Calculated properties

Task: estimate the DFT (r2SCAN) result for HgSe (space group P42/mnm).
Answer: ΔHf -0.2 eV atom⁻¹
When HgSe (F-43m) is measured, the formation enthalpy is -46 kJ/mol (298 K, thermochemical tables).

Task: estimate the vdW-DF3-opt1 result for La₂SbSe (space group R3̄m, #166) (remark: doubtful: it includes the strain energy of another functional's geometry).
Answer: ΔHf -1.7 eV atom⁻¹

Q: What does rev-vdW-DF2 give for the radium strontium selenide RaSr₂Se₃ (space group P3̄m1, #164) (remark: doubtful: it includes the strain energy of another functional's geometry)?
A: The ΔHf is -2.1 eV atom⁻¹.

Q: What does hybrid DFT (HSE06) give for Au2PdInSb (space group P3m1)?
A: The ΔHf is -0.1 eV atom⁻¹.

Task: estimate the r²SCAN+D4 result for the cesium silver hydride Cs₂Ag₃H₅ (space group C2/m, #12) (remark: doubtful: it includes the strain energy of another functional's geometry).
Answer: ΔHf 0.0 eV atom⁻¹

Q: What does BLYP give for the Ba-Pt-Zn-Ga compound BaPtZn₂Ga (space group I4mm, #107)?
A: The ΔHf is -0.6 eV atom⁻¹.

Task: estimate the hybrid DFT (HSE06) result for Nb4GeC2Sb (space group P-6m2) (remark: doubtful: it includes the strain energy of another functional's geometry).
Answer: ΔHf -0.6 eV atom⁻¹

Q: What does rev-vdW-DF2 give for the gold indium palladium antimonide Au₂InPdSb₂ (space group R3m, #160) (remark: doubtful: it includes the strain energy of another functional's geometry)?
A: The ΔHf is 0.0 eV atom⁻¹.

Task: estimate the hybrid DFT (HSE06) result for CaLaAuGa (space group F-43m).
Answer: ΔHf -0.7 eV atom⁻¹

Task: estimate the SevenNet-l3i5 (machine-learned potential) result for AuSbAs (space group P3m1, #156).
Answer: ΔHf 0.0 eV atom⁻¹

Q: What does r²SCAN+rVV10 give for the yttrium indium fluoride YInF₄ (space group C2/c, #15)?
A: The ΔHf is -3.5 eV atom⁻¹.

Q: What does DFT (LDA) give for GaB₄P₄Sb (space group Imm2, #44) (remark: doubtful: it includes the strain energy of another functional's geometry)?
A: The ΔHf is -0.1 eV atom⁻¹.

Q: What does PET-OMAD-S (machine-learned potential) give for the bismuth indium selenide BiInSe₂ (space group R3̄m, #166)?
A: The ΔHf is -0.4 eV atom⁻¹.

Task: estimate the hybrid DFT (HSE06) result for Y₆TeS₁₂ (space group R3̄, #148).
Answer: ΔHf -1.8 eV atom⁻¹

Q: What does SOGGA give for Ti3Zn2Al (space group Cmmm)?
A: The ΔHf is -0.3 eV atom⁻¹.

Task: estimate the hybrid DFT (HSE06) result for AgCu₂SbSe₄ (space group I4̄2m, #121) (remark: doubtful: it includes the strain energy of another functional's geometry).
Answer: ΔHf -0.3 eV atom⁻¹

Task: estimate the WC result for Au6InSn (space group Fm-3m) (remark: doubtful: it includes the strain energy of another functional's geometry).
Answer: ΔHf -0.1 eV atom⁻¹

Task: estimate the r²SCAN+rVV10 result for the palladium platinum nickel silicide PdPtNiSi₃ (space group R3m, #160).
Answer: ΔHf -0.4 eV atom⁻¹

Task: estimate the hybrid DFT (HSE06) result for the La-Ag-Cu compound La₂AgCu (space group P4/mmm, #123).
Answer: ΔHf -0.2 eV atom⁻¹

Task: estimate the hybrid DFT (HSE06) result for the thallium tin telluride Tl₂SnTe (space group I4̄2d, #122).
Answer: ΔHf 0.0 eV atom⁻¹

Q: What does vdW-DF-cx give for ordered ZnS₀.₂Te₀.₈ (space group R3m, #160)?
A: The ΔHf is -0.4 eV atom⁻¹.

Q: What does LAK give for the zirconium molybdenum nitride Zr₂MoN (space group Immm, #71) (remark: doubtful: it includes the strain energy of another functional's geometry)?
A: The ΔHf is -0.7 eV atom⁻¹.

Q: What does r²SCAN+SOC give for Sr2Ag3In (space group Cm)?
A: The ΔHf is -0.3 eV atom⁻¹.

Q: What does DFT (PBEsol) give for Ba₂TaS₂Se₂ (space group I4/mmm, #139)?
A: The ΔHf is -1.7 eV atom⁻¹.